compound  space group  observed  theory  cell volume per atom [Å^3/atom]
Li2TlAsBr6  R-3  -  GAM  34
Sc3MgO  Pm-3m  -  GGA-PBEsol  18
SiGe13  I-4m2  -  GGA-PBEsol  23
InGaAl3N5  R3m  -  PET-MAD-S 1.6 (machine-learned potential)  12
ordered Hg0.5Zn0.5Se  Pmc21  -  r²SCAN  26
Fe2Co3Si  P-3m1  -  HSE06  11
Ni5Al3  Cmmm  -  optB88-vdW  12
CdLu2SiO6  R-3  -  SevenNet-l3i5 (machine-learned potential)  12
CaPtSi2  P63/mmc  -  SOGGA  18
Rh3CuAl2  P4/mmm  -  HSE06  13
BaBiO3  P-1  BaBiO3 (C2/m): volume 16.51 Å³/atom (diffraction)  r²SCAN  17
Au2CdHfSe2Te2  Fmm2  -  r²SCAN  30
Ge5Si2C  Cmm2  -  rSCAN  19
ordered Cd0.5Zn0.5Sn0.5Ge0.5O2  Pm  -  GGA-PBEsol  14
ordered Sn0.25Ge0.375Si0.375  R3m  -  LDA  24
V2NiPt2Pd  Pmm2  -  r²SCAN  14